DFT results

[DFT (LDA)] AgCd2AlSe4 (I-42m): second-order elastic constant C13 = 56.89 GPa, second-order elastic constant C33 = 71.12 GPa, second-order elastic constant C44 = 22.03 GPa, ν_VRH = 0.386, longitudinal acoustic velocity (polycrystalline average) = 3.928 km/s, aggregate shear-wave velocity VS = 1.694 km/s
[PBEsol+DMFT] anti-CdI2-type Ti2O (P-3m1), +1% uniaxial strain along [0001], other dimensions held: maximum long-time d-shell magnetic moment in the paramagnetic phase = 0.076 Bohr magnetons, largest instantaneous d-shell magnetic moment = 1.577 Bohr magnetons, quasiparticle mass enhancement factor m*/mb = 1.228
[DFT (PBEsol)] Ga₄NAs₂P (No. 160): density of electronic states g(E) within roughly 0.2 eV on either side of the Fermi level = 0.070 states/eV per atom
[DFT (r2SCAN)] L12 Fe₃Ge, +1% uniaxial strain along [001] (remark: doubtful): cell volume per atom = 12.5 A^3/atom; vs measured: unstrained Fe3Ge (P63/mmc): volume 12.21 Å³/atom (diffraction)
[LAK] PdNi₂Ti (No. 123): density of electronic states g(E) within roughly 0.2 eV on either side of the Fermi level = 0.385 states/eV per atom, average Fermi velocity = 2.275 10⁵ m/s
[revTPSS] Hg₃Sc₂Sb₄ (No. 215), +3.6% uniaxial strain along [110] (remark: doubtful: the result may have an error that comes from the set-up or the analysis): hole conductivity effective mass (directional harmonic mean) = 0.118 m₀
[MACE-MPA-0 (machine-learned potential)] SnSr₂O₂S₂ (No. 12): E_form = -1.98 eV atom⁻¹
[DFT (PBEsol)] Zr3Mo3Ge2Si (P-62m): bulk modulus K = 182 GPa
[PET-OMat-S (machine-learned potential)] Ni₃Co₃FeMn (No. 99): bulk modulus K = 150 GPa
[DFT (PBEsol)] TaMnSr₂O₆ (No. 225) (remark: doubtful: the cell is unstable against strain in DFT): bulk modulus K = 193 GPa
[MACE-MPA-0 (machine-learned potential)] AlBa₂SbO₆ (No. 225): cell volume per atom = 13.2 A^3/atom
[PET-MAD-S 1.6 (machine-learned potential)] AuIF6 (Fm-3m): E_form = -1.23 eV atom⁻¹
[PBEsol+DMFT] MgZr2Mo (P4/mmm): maximum long-time d-shell magnetic moment in the paramagnetic phase = 0.117 Bohr magnetons, largest instantaneous d-shell magnetic moment = 1.724 Bohr magnetons, quasiparticle mass enhancement factor m*/mb = 1.040
[PBE0] In₂Mg₃P₄ (No. 15), at 6 GPa: theoretical minimum direct band gap = 2.493 eV
[LAK] PdPt₇ (No. 225), +1.5% biaxial strain in the (001) plane: theoretical energy gap = 0.00 eV
[PBE0] PdBaS₂ (No. 63), -3% biaxial strain in the (001) plane: theoretical energy gap = 2.37 eV
[DFT (PBEsol)] Zn₂Cd₃SSe₄ (No. 160): E_form = -0.59 eV atom⁻¹
[DFT (PBEsol)] GaB3NP3 (Pm): E_form = -0.10 eV atom⁻¹
[rev-vdW-DF2] ScPS4 (P-1), -2.25% biaxial strain in the (001) plane: E_strained − E_unstrained = 6.116 meV per atom, mean biaxial stress (tension positive) = -1.988 GPa
[DFT (PBEsol)] HgCd₅S₃Te₃ (No. 8): cell volume per atom = 29.3 A^3/atom
[DFT (r2SCAN)] PdIn (Pm-3m): cell parameter a = 3.272 angstrom, mass density = 10.49 g/cm^3, mean nearest-neighbour distance = 2.833 angstrom, minimum first-shell coordination distance d_min of In = 2.833 angstrom, distance from In to its farthest first-shell neighbor = 2.833 angstrom; vs measured: a = 3.246 Å (CsCl type)
[AM05] zinc hexafluorotitanate (ZnTiF₆) (No. 225) (remark: without LO-TO splitting): ω_max(Γ) = 670 cm⁻¹
[CHGNet 0.3.0 (machine-learned potential)] SnPb₄S₂Se₃ (No. 166), +2% biaxial strain in the (0001) plane, other dimensions held: E_strained − E_unstrained = 6.057 meV per atom, mean biaxial stress (tension positive) = 1.599 GPa
[r²SCAN+D3(BJ)] germanium tetrafluoride (GeF₄) (No. 217), at 3 GPa: theoretical energy gap = 5.84 eV
[DFT (PBEsol)] Al₄RhCo₃ (No. 229): mass density = 6.822 g/cm^3, mean nearest-neighbour distance = 2.484 angstrom, cell parameter a = 5.736 angstrom, mean distance between the rhodium site and the 8 closest atoms = 2.484 angstrom
[HSEsol] Bi2RuAlO6 (R-3): theoretical energy gap = 0.00 eV
[hybrid DFT (HSE06)] LiVRhTl (F-43m), on the lattice of LiTaRhTl: effective mass of electrons = 4.23 m₀
[hybrid DFT (HSE06)] Cd2Zn3STe4 (R3m): theoretical minimum direct band gap = 1.057 eV
[PET-OMat-S+D3(BJ) (machine-learned potential)] BiBa₄I₅ (No. 71), +3.38% shear strain between [010] and [001]: E_strained − E_unstrained = 0.693 meV per atom, stress in shear = 0.129 GPa
[HSE06+D3(BJ)] nickel ditelluride (NiTe₂) (No. 166): density of electronic states g(E) within roughly 0.2 eV on either side of the Fermi level = 0.434 states/eV per atom, average Fermi velocity = 5.963 10⁵ m/s
[hybrid DFT (HSE06)] rhombohedral KNbO3 (R3m), +2.25% shear strain between [11-20] and [1-100]: theoretical minimum direct band gap = 4.787 eV, E_strained − E_unstrained = 1.490 meV per atom, stress in shear = 1.601 GPa
[r²SCAN+D3(BJ)] CH7N3O3 (P21/c): E_form = -0.32 eV atom⁻¹